Simulation summary

Mg$_2$Ru$_2$P (P4/mbm) by HSE06 => density of states within about 0.2 eV of the Fermi level 0.227 states/eV per atom
Si4C3Ge (Pmm2), +2% biaxial strain in the (001) plane, other dimensions held by PBEsol => density of states within about 0.2 eV of the Fermi level 0.102 states/eV per atom, mean in-plane stress, positive in tension 7.199 GPa
SrMgAl4 (P6/mmm), -2% uniaxial strain along [11-20] by r2SCAN => density of states within about 0.2 eV of the Fermi level 0.457 states/eV per atom
WMoO$_4$ (Cmmm), uniaxially strained by -2.25% along [001], zero transverse strain by TPSS => density of states within about 0.2 eV of the Fermi level 0.257 states/eV per atom
Zr2RuSi2 (P4/mbm) by WC => density of states within about 0.2 eV of the Fermi level 0.368 states/eV per atom
CaPdAl6 (P4/mmm) by LAK => density of states within about 0.2 eV of the Fermi level 0.271 states/eV per atom
LaTiNi$_2$ (Amm2), with the lattice vectors of LaScNi$_2$ by GAM (remark: doubtful: the average over energy may be far from the value at the Fermi level itself, and can even change the other way) => density of states within about 0.2 eV of the Fermi level 1.490 states/eV per atom
Ti$_3$Pt$_4$ (I4/mmm), uniaxially strained by +1.6% along [100], zero transverse strain by PBEsol => density of states within about 0.2 eV of the Fermi level 0.791 states/eV per atom, energy relative to the unstrained cell 2.696 meV/atom, uniaxial stress, positive in tension 3.507 GPa
Mo3In (Pm-3n) by LDA => density of states within about 0.2 eV of the Fermi level 0.513 states/eV per atom
Hf$_2$GeN (P6$_3$/mmc) by r2SCAN+rVV10 => density of states within about 0.2 eV of the Fermi level 0.330 states/eV per atom
NiFe (Cmmm) by r2SCAN => density of states within about 0.2 eV of the Fermi level 0.566 states/eV per atom, spin polarisation near the Fermi level -53.37 %, largest spin moment on one atom 3.039 μB [expt.: NiFe (alloy, Fm-3m): ordered moment = 2.6 μB (for Fe, neutron diffuse scattering)]
Nb (Im$\bar{3}$m), -1% biaxial strain parallel to (001) by LDA => density of states within about 0.2 eV of the Fermi level 1.488 states/eV per atom, mean Fermi velocity 5.730 10⁵ m/s, energy relative to the unstrained cell 2.968 meV/atom, mean in-plane stress, positive in tension -2.740 GPa
Pd$_2$CuAu (P4/mmm) by PBEsol => density of states within about 0.2 eV of the Fermi level 0.750 states/eV per atom, mean Fermi velocity 4.217 10⁵ m/s
Ru$_5$PdSi$_4$ (P4/mmm), with the lattice vectors of Ru$_5$GeSi$_4$ by PBEsol => density of states within about 0.2 eV of the Fermi level 0.666 states/eV per atom
ScNi2Si2 (I4/mmm) by r2SCAN => density of states within about 0.2 eV of the Fermi level 0.663 states/eV per atom
Rh$_3$Zn$_2$Sb (P$\bar{3}$m1) by r2SCAN-L => density of states within about 0.2 eV of the Fermi level 0.561 states/eV per atom